First-principles data

Within r2SCAN, CaHo₂Ni₂ (C2/m) is found to have a volume per atom of 23.2 Å³ per atom.
Y₃PtTeI₂ (R3m) was studied in optB86b-vdW, where its volume per atom equals 30.4 Å³ per atom.
ordered GeTe₀.₅Se₀.₅S (P1) was studied in r²SCAN+rVV10, where its volume per atom equals 27.4 Å³ per atom.
Within r2SCAN, InNbTeO₅(TeO₃) (Pca2₁) is found to have a volume per atom of 13.4 Å³ per atom. Experiment gives it a volume of 13.19 Å³/atom (298 K, diffraction).
EuMg₂ (P6₃/mmc) was studied in r2SCAN, where its volume per atom equals 29.2 Å³ per atom. As measured, EuMg2 (P63/mmc) has a volume of 30.40 Å³/atom (diffraction).
CrVO4-type InPO₄ was studied in r²SCANh, where its volume per atom equals 12.1 Å³ per atom. Experimentally, it has a volume of 11.75 Å³/atom (diffraction).
VON (P4/nmm) was studied in r²SCAN+D4, where its volume per atom equals 11.7 Å³ per atom.
Within r2SCAN, Mg₂NiZn₃ (R3̄m) is found to have a volume per atom of 14.9 Å³ per atom.
La₂O₂Se (P3̄m1) was studied in r2SCAN, where its volume per atom equals 20.8 Å³ per atom. When it is measured, the volume is 20.44 Å³/atom (diffraction).
NbVIn₂C (R3m) was studied in r2SCAN, where its volume per atom equals 16.6 Å³ per atom.
SrLa₂Au₃Si₃ (P6̄m2) was studied in PBE, where its volume per atom equals 24.0 Å³ per atom.
Within r2SCAN, Ni₃OsIr₂Pt₂ (P4/nmm) is found to have a volume per atom of 13.2 Å³ per atom.
Within r2SCAN, Ca₃YNi₆ (P2/m) is found to have a volume per atom of 17.6 Å³ per atom.
4H-SnSe2 (P63mc) was studied in optB86b-vdW, where its volume per atom equals 26.2 Å³ per atom. In the lab, SnSe2 (P-3m1) shows a volume of 25.74 Å³/atom (diffraction).
Within r²SCAN+rVV10, KLaCdTe₃ (R3m) is found to have a volume per atom of 37.2 Å³ per atom.
Within PBE, RaPt2 (P6/mmm) is found to have a volume per atom of 27.6 Å³ per atom.